Calculated properties

With r2SCAN+rVV10, we obtain for the (01-15) facet of PbTlRh3Se2 (R-3m) a work function of 4.52 eV.

Calculations on LiGdMo2O8 (I-4) with HSE06 yield a computed band gap of 4.66 eV.

Calculations on CuInSeS (I212121) with HSE06 yield a computed least direct gap of 0.98 eV and a computed band gap with spin-orbit coupling of 0.94 eV. In the lab, CuInSeS (I-42d) shows a band gap of 1.25 eV (powder, diffuse reflectance). In the lab, CuInSeS (alloy, I-42d) shows a band gap of 1.2 eV.

Calculations on InAg2Cs (Pmmn) with r²SCAN yield a formation energy of -0.08 eV per atom.

Calculations on Al2CaO4 (P2_1/m) with r2SCAN+rVV10 yield a shear modulus of 102 GPa and a Young's modulus of 256 GPa.

With r²SCAN, we obtain for Cr2K2O7 (C2/c) a formation energy of -2.03 eV per atom. As measured, Cr2K2O7 (P-1) has a formation enthalpy of -2061.5 kJ/mol (298.15 K).

With HSE06, we obtain for InSc23Ba24O60 (Pm) a computed band gap with spin-orbit coupling of 4.18 eV.

Calculations on the (100) facet of A15 SnTa3 with r²SCAN yield a surface energy of 2.26 J/m².

Calculations on the (11-20) surface of Sr2PdIn6 (P-3m1) with r²SCAN yield a surface energy of 0.65 J/m².

Calculations on the (201) facet of InAu3Ca3 (Pnma) with GGA-PBEsol yield a surface energy of 0.86 J/m².

Calculations on Bi2ZnTiO6 (Cm) with HSE06 yield a computed least direct gap of 3.71 eV.

Calculations on GaHg2LiS4 (I-42m) with r2SCAN+rVV10 yield a density of 5.58 g/cm³, an energy above competing phases of 26 meV/atom and a cohesive energy of 3.00 eV/atom.

Calculations on GaCoGe2 (Cmcm) with GGA-PBEsol yield a net magnetic moment of 0.00 μB per atom.

Calculations on Nb5Sr2O9 (P4/mmm) with r2SCAN+rVV10 yield a density of 6.32 g/cm³, an energy above competing phases of 13 meV/atom, a cohesive energy of 6.81 eV/atom and a states at Fermi level of 0.14 per eV per atom.

With HSE06, we obtain for spinel Sc2ZnSe4 a computed band gap of 0.99 eV. In the lab, it shows a band gap of 1.33 eV (powder, band-to-band photoluminescence peak).

Calculations on VInO4 (I4_1/amd) with r²SCAN yield a density of 5.20 g/cm³, an energy above competing phases of 61 meV/atom and a cohesive energy of 5.29 eV/atom. Measurements on VInO4 (phase not stated) find a density of 4.61 g/cm³ (crystalline phase).

With HSE06, we obtain for rhombohedral Bi2Se3 a computed least direct gap of 0.83 eV. As measured, Bi2Se3 (R-3m) has a band gap of 0.3 eV (quintuple-layer structure, ARPES).

With r2SCAN+rVV10, we obtain for Co3GaSnS2 (R-3m) a volume of 14.4 Å³ per atom.

With r²SCAN, we obtain for the (11-22) facet of RuV3Zr2 (P6_3/mmc) a work function of 3.75 eV.

With r²SCAN, we obtain for GaSc2LiO (P4/mmm) a net magnetic moment of 0.00 μB per atom.

Calculations on Cd4HoCa (P6/mmm) with r²SCAN yield a volume of 25.1 Å³ per atom.

With r2SCAN+rVV10, we obtain for Ti3Bi3LaO12 (Pc) a formation energy of -2.72 eV per atom.

With r²SCAN, we obtain for Gd2LuNi9 (R-3m) an energy of the cheapest swap of two unlike atoms of -0.18 eV.

Calculations on the (001) facet of WCaO4 (I4_1/a) with r2SCAN+U yield a surface energy of 0.59 J/m².